Calculations on gamma-InSe (space group R3m) with rev-vdW-DF2 yield a softest optical mode frequency at q = 0 (negative if unstable) of 37.91 1/cm, an orientation-averaged phonon thermal conductivity at 300 K of 6.854 W/m·K, a κ$_{ph}$(300 K) perpendicular to the c axis of 9.543 W/m·K, a κ$_L$,c(300 K) of 1.475 W/m·K and an average κ$_L$ at 300 K (isotopically pure) of 6.978 W/m·K. Experiment gives it a thermal conductivity of 1.74 W/(m K) (γ, along c), a thermal conductivity of 10.42 W/(m K) (γ, in the basal plane) and a thermal conductivity of 0.76 W/(m K) (along c, 295 K, time-domain thermoreflectance).

With SevenNet-l3i5 (machine-learned potential), we obtain for Pb$_2$ZnS$_3$ (space group #12) a softest optical mode frequency at q = 0 (negative if unstable) of -132.6 1/cm.

Calculations on NbMo$_4$ (space group #166) with DFT (PBEsol) yield a softest optical mode frequency at q = 0 (negative if unstable) of 205.3 1/cm.

Calculations on Ti$_4$ZrN$_4$ (space group #87) with SevenNet-l3i5 (machine-learned potential) yield a softest optical mode frequency at q = 0 (negative if unstable) of 179.9 1/cm.

With GAM, we obtain for Cs5AgO2Te (space group P4/mmm) a softest optical mode frequency at q = 0 (negative if unstable) of -59.82 1/cm.

With r2SCAN meta-GGA, we obtain for MnCuZn$_6$ (space group #123) ((001)-plane biaxial strain: +1%) a softest optical mode frequency at q = 0 (negative if unstable) of 80.52 1/cm.

With DFT (PBEsol), we obtain for ordered Si$_{0.5}$Ge$_{0.5}$O$_2$ (space group #9) ((001)-plane biaxial strain: +0.8%) a softest optical mode frequency at q = 0 (negative if unstable) of 32.00 1/cm, a ⟨ε$_∞$⟩ of 2.473 and a directionally averaged long-wavelength refractive index of 1.572.

Calculations on Na2TeO4 (space group I-42m) with r2SCAN+D3(BJ)-ATM yield a softest optical mode frequency at q = 0 (negative if unstable) of 119.9 1/cm, a ⟨ε$_∞$⟩ of 2.281, a directionally averaged long-wavelength refractive index of 1.510 and an optical birefringence (extraordinary minus ordinary) of 0.007.

Calculations on LuScTi$_4$Co$_6$ (space group #139) (under 2.5 GPa) with DFT (PBEsol) yield a softest optical mode frequency at q = 0 (negative if unstable) of 82.90 1/cm.

Calculations on TaCu$_2$In (space group #225) (in the unit cell of TaOs$_2$In) with HSE06 hybrid DFT yield a softest optical mode frequency at q = 0 (negative if unstable) of 126.7 1/cm.

Calculations on strontium pyrophosphate (space group #12) with r2SCAN+D3(BJ) yield a softest optical mode frequency at q = 0 (negative if unstable) of 39.92 1/cm, a ⟨ε$_∞$⟩ of 2.577 and a directionally averaged long-wavelength refractive index of 1.605.

Calculations on ordered In$_{0.25}$Al$_{0.75}$P$_{0.75}$Sb$_{0.25}$ (space group #156) (in the unit cell of InGa$_3$P$_3$Sb) with HSE06 hybrid DFT yield a softest optical mode frequency at q = 0 (negative if unstable) of 51.07 1/cm.

Calculations on Cd$_4$Co (space group #87) ((001)-plane biaxial strain: +1.5%) with PET-OMat-S (machine-learned potential) yield a softest optical mode frequency at q = 0 (negative if unstable) of 34.37 1/cm.

With r2SCAN meta-GGA, we obtain for ScGaO$_3$ (space group #194) a softest optical mode frequency at q = 0 (negative if unstable) of 114.7 1/cm.

With DFT (PBEsol), we obtain for Cs$_2$Na$_2$HgSb$_2$ (space group #166) (in the unit cell of Cs$_2$Na$_2$HgAs$_2$) a softest optical mode frequency at q = 0 (negative if unstable) of 26.38 1/cm.

Calculations on Sc$_2$RuNi (space group #123) with HSE06 hybrid DFT yield a softest optical mode frequency at q = 0 (negative if unstable) of 144.6 1/cm.

Calculations on ordered BaMg$_{0.25}$Zn$_{0.75}$Ge (space group #121) with DFT (PBEsol) yield a softest optical mode frequency at q = 0 (negative if unstable) of 61.28 1/cm.

With DFT (PBEsol), we obtain for B$_7$N$_4$P$_3$ (space group #119) (under 1.5 GPa) a softest optical mode frequency at q = 0 (negative if unstable) of 186.6 1/cm, an orientation-averaged phonon thermal conductivity at 300 K of 120.7 W/m·K, a κ$_{ph}$(300 K) perpendicular to the c axis of 147.1 W/m·K and an average κ$_L$ at 300 K (isotopically pure) of 130.9 W/m·K.

With r2SCAN meta-GGA, we obtain for Co$_2$AuSn$_2$ (space group #156) (under 3 GPa) a softest optical mode frequency at q = 0 (negative if unstable) of 50.62 1/cm.

With optPBE-vdW, we obtain for MgScPt (space group #107) (in the unit cell of MgScNi) a softest optical mode frequency at q = 0 (negative if unstable) of 168.0 1/cm.

With r2SCAN meta-GGA, we obtain for Ti$_3$ReNi$_2$ (space group #123) (under uniaxial strain of +1.5% in the [100] direction) a softest optical mode frequency at q = 0 (negative if unstable) of 98.36 1/cm.

Calculations on Na2Sb2STe2Se (space group P1) with PET-OMAD-S (machine-learned potential) yield a softest optical mode frequency at q = 0 (negative if unstable) of 37.46 1/cm.

With r2SCAN meta-GGA, we obtain for V$_5$Pt (space group #65) (in the unit cell of V$_5$Ni) a softest optical mode frequency at q = 0 (negative if unstable) of 149.8 1/cm.

Calculations on ZrRhCuSn (space group #216) with HSE06 hybrid DFT yield a softest optical mode frequency at q = 0 (negative if unstable) of 104.4 1/cm.

Calculations on Ta$_5$Cu (space group #65) with DFT (PBEsol) yield a softest optical mode frequency at q = 0 (negative if unstable) of 85.68 1/cm.

With DFT (PBEsol), we obtain for MoRuSi (space group #107) a softest optical mode frequency at q = 0 (negative if unstable) of 177.8 1/cm, a phonon resistivity ρ$_{ph}$ perpendicular to c at T = 300 K of 27.80 μΩ-cm, a ρ$_c$ (phonon-limited, 300 K) of 54.83 μΩ-cm, an electron-phonon coupling parameter of 0.899 and a mean free path l$_e$ of conduction electrons at 300 K of 4.203 nm.

Calculations on CuAl (space group #221) ((001)-plane biaxial strain: +1.6%) with HISS yield a softest optical mode frequency at q = 0 (negative if unstable) of 247.4 1/cm.

With DFT (PBEsol), we obtain for ordered In$_{0.4}$Al$_{0.6}$As$_{0.6}$P$_{0.4}$ (space group #44) (under 2 GPa) a softest optical mode frequency at q = 0 (negative if unstable) of 50.15 1/cm.

Calculations on SrCuTeF (space group #129) (+2.4% uniaxial deformation along [100], cell otherwise fixed) with r2SCAN meta-GGA yield a softest optical mode frequency at q = 0 (negative if unstable) of -28.91 1/cm, a ⟨ε$_∞$⟩ of 6.029 and a directionally averaged long-wavelength refractive index of 2.455.

With DFT (PBEsol), we obtain for CdSnPAs (space group #160) (remark: metallic, and in good metals electrons carry most of the heat; the lattice part leaves out scattering by electrons, so may be too high) a softest optical mode frequency at q = 0 (negative if unstable) of 46.48 1/cm, an orientation-averaged phonon thermal conductivity at 300 K of 10.38 W/m·K, a κ$_{ph}$(300 K) perpendicular to the c axis of 12.00 W/m·K, a κ$_L$,c(300 K) of 7.132 W/m·K and an average κ$_L$ at 300 K (isotopically pure) of 10.67 W/m·K.

Calculations on Ir$_2$CuZn (space group #99) (under uniaxial strain of -0.75% in the [100] direction) with DFT (PBEsol) yield a softest optical mode frequency at q = 0 (negative if unstable) of 108.6 1/cm.

With r2SCAN+D3(BJ), we obtain for Zn$_2$SeCl$_2$ (space group #164) (in the unit cell of Zn$_2$SCl$_2$) a softest optical mode frequency at q = 0 (negative if unstable) of 82.07 1/cm.